Computed values

Task: estimate the r2SCAN meta-GGA result for YTeO$_{4}$F (#12).
Answer: atomic volume 16.1 Å3/atom

Task: estimate the r2SCAN meta-GGA result for CoAlAm$_{3}$S$_{7}$ (#173).
Answer: atomic volume 21.4 Å3/atom

Task: estimate the r2SCAN meta-GGA result for SrGa$_{2}$Al (#62).
Answer: atomic volume 22.8 Å3/atom

Q: What does r2SCAN meta-GGA give for Ba$_{3}$Pd$_{2}$Au$_{4}$ (#12)?
A: The atomic volume is 27.6 Å3/atom.

Q: What does r2SCAN meta-GGA give for CaSc5Ag6 (Immm)?
A: The atomic volume is 20.6 Å3/atom.

Q: What does r2SCAN+rVV10 give for RbPdUS$_{3}$ (#63)?
A: The atomic volume is 24.1 Å3/atom.

Q: What does r2SCAN meta-GGA give for Y$_{5}$Ru$_{3}$Ga$_{2}$ (#199)?
A: The atomic volume is 22.0 Å3/atom.

Q: What does r2SCAN meta-GGA give for Ti2RuZn (P4/mmm)?
A: The atomic volume is 14.8 Å3/atom.

Task: estimate the r2SCAN meta-GGA result for Y$_{6}$PdAs$_{2}$Se$_{3}$ (#12).
Answer: atomic volume 24.4 Å3/atom

Task: estimate the r2SCAN meta-GGA result for NbPdCu (#107).
Answer: atomic volume 14.7 Å3/atom

Q: What does r2SCAN meta-GGA give for Ce3NS3 (Pnma)?
A: The atomic volume is 23.2 Å3/atom.

Q: What does r2SCAN meta-GGA give for MgPd$_{5}$Se (#123)?
A: The atomic volume is 16.0 Å3/atom.

Q: What does r2SCAN+U give for Li$_{4}$CrReO$_{6}$ (#5)?
A: The atomic volume is 8.9 Å3/atom.

Task: estimate the r2SCAN meta-GGA result for Co2Ni4Zn (C2/m).
Answer: atomic volume 10.9 Å3/atom

Task: estimate the r2SCAN meta-GGA result for Cu$_{2}$MnS$_{3}$ (#12).
Answer: atomic volume 17.1 Å3/atom

Q: What does r2SCAN meta-GGA give for YF$_{3}$ (#194)?
A: The atomic volume is 11.5 Å3/atom.
Experiment gives YF3 (Pnma) a volume of 11.95 Å³/atom (diffraction).

Task: estimate the r2SCAN meta-GGA result for AgMn$_{2}$InS$_{4}$ (#121).
Answer: atomic volume 22.9 Å3/atom

Task: estimate the r2SCAN+rVV10 result for Fr$_{3}$RhO$_{3}$ (#11).
Answer: atomic volume 26.5 Å3/atom

Task: estimate the r2SCAN meta-GGA result for W$_{2}$AlSi$_{3}$ (#99).
Answer: atomic volume 13.8 Å3/atom

Task: estimate the r2SCAN meta-GGA result for Ba$_{3}$Pt$_{2}$ (#164).
Answer: atomic volume 33.7 Å3/atom

Q: What does r2SCAN meta-GGA give for Ba2Au3ZnGa4 (P-4m2)?
A: The atomic volume is 22.6 Å3/atom.

Task: estimate the r2SCAN meta-GGA result for Ag2AuGa (P4/mmm).
Answer: atomic volume 17.0 Å3/atom

Q: What does r2SCAN meta-GGA give for Ca$_{4}$Ni$_{2}$RuC$_{5}$ (#12)?
A: The atomic volume is 16.1 Å3/atom.

Q: What does r2SCAN meta-GGA give for SrLaPt$_{2}$ (#38)?
A: The atomic volume is 25.7 Å3/atom.

Q: What does r2SCAN meta-GGA give for SrLuCuSeS$_{2}$ (#63)?
A: The atomic volume is 22.4 Å3/atom.

Q: What does r2SCAN meta-GGA give for Fe$_{3}$Co$_{4}$Ge (#123)?
A: The atomic volume is 11.6 Å3/atom.

Task: estimate the r2SCAN meta-GGA result for antiperovskite Sc$_{3}$PbB.
Answer: atomic volume 20.4 Å3/atom
Measurements on Sc3PbB (Pm-3m) find a volume of 19.75 Å³/atom (diffraction).

Q: What does r2SCAN meta-GGA give for YRhIn (#189)?
A: The atomic volume is 21.1 Å3/atom.

Q: What does r2SCAN+rVV10 give for Na$_{2}$TlAsCl$_{6}$ (#146)?
A: The atomic volume is 26.5 Å3/atom.

Task: estimate the r2SCAN+rVV10 result for Bi$_{2}$Se$_{4}$Cl$_{7}$ (#2).
Answer: atomic volume 28.2 Å3/atom

Task: estimate the r2SCAN meta-GGA result for La$_{6}$Ni$_{3}$Zn (#11).
Answer: atomic volume 28.2 Å3/atom

Q: What does r2SCAN meta-GGA give for Y$_{3}$Co$_{2}$In$_{3}$ (#38)?
A: The atomic volume is 22.5 Å3/atom.